Crystal & Symmetry & Case & Theory & Remark & Result & experimental value \\
\hline
FeGaBSe4 & I-4 & - & r2SCAN & - & bulk modulus 53 GPa & - \\
(112̄3) GaCo₄Ti₃ surface & R3̄m & - & r2SCAN & - & work function 4.04 eV & - \\
HfPbGe₄O₁₂ & C2/m & - & HSE06 & - & calculated band gap 2.91 eV & - \\
AlPoI & Pnma & Be_Al center & the study of a defect (r2SCAN+rVV10, along one configuration coordinate) & - & defect's Huang-Rhys factor 14.2 & - \\
NaGeB₃O₇ & Pna2₁ & - & r2SCAN & - & bulk modulus 15 GPa & - \\
Gd₃Si₆N₁₁ & P4bm & - & r2SCAN+rVV10 & - & energy of formation -1.57 eV per atom & - \\
CoB & P213 & - & a learned potential, on a structure that the potential relaxed and DFT didn't & - & volume by a learned potential, on a structure that it relaxed and DFT didn't 7.85 Å³ per atom; formation energy by a learned potential, on a structure that it relaxed and DFT didn't -0.065 eV per atom; energy above rivals by a learned potential, on a structure that it relaxed and DFT didn't 294 meV per atom & CoB (Pnma): volume 7.86 Å³/atom (diffraction) \\
MnLu₂Si₄ & Amm2 & - & r2SCAN & - & bulk modulus 87 GPa & - \\
Ta2Mo2O11 & C2/m & - & r2SCAN+rVV10 & - & energy of formation -2.54 eV per atom & - \\
Sc₂BeMgO₅ & Pbam & - & r2SCAN & - & bulk modulus 168 GPa & - \\
(021) ScLa₅ surface & Cmcm & - & LDA & - & surface energy 0.99 J/m² & - \\
Zn₃MgTeS₃ & P3m1 & - & r2SCAN+rVV10 & - & shear modulus 27 GPa; Young's modulus 71 GPa & - \\
Hg₅Rh₁₂Sc₉ & Cmmm & - & r2SCAN & - & net moment 0.00 μB per atom & - \\
W₂YTlO₈ & I4̄ & V_Tl⁰ center & r2SCAN & - & change of the net moment by a vacancy 0.00 μB & - \\
As₄S₃₆ & C222 & - & r2SCAN+rVV10 & - & energy of formation -0.01 eV per atom & - \\
(0001) Ir₃La₁₃O₂₄ surface & R3̄ & - & r2SCAN & may be polar & surface energy 1.04 J/m² & - \\
(112̄2) Pd₃Hf₅ surface & P6₃/mcm & - & r2SCAN & - & surface energy 1.73 J/m² & - \\
LaInO3 & R-3 & (0001) surface & r2SCAN & - & surface energy 0.77 J/m² & - \\
In₂Mg₃Si₃O₁₂ & Pnma & - & PBEsol & - & shear modulus 60 GPa; Young's modulus 153 GPa & - \\
cubic barium difluoride & - & - & r2SCAN+rVV10 & - & density 4.97 g/cm³; energy above competing phases -836 meV/atom; cohesive energy 5.56 eV/atom & density 4.89 g/cm³ (fluorite, single crystal), cohesive energy 5.296 eV per atom (atomization energy of the solid, per formula unit) \\
Cu₂LuDyO₄ & P3̄m1 & - & optB86b-vdW & 4f moments left out & net moment 0.00 μB per atom & - \\
HfTi12Ge11O48 & Cmmm & - & r2SCAN & - & volume 10.1 Å³ per atom & - \\
Ni₄GeSi₃ & Pm & - & r2SCAN & - & net moment 0.00 μB per atom & - \\
pyrite-type zinc disulfide & - & - & r2SCAN & - & volume 17.6 Å³ per atom & - \\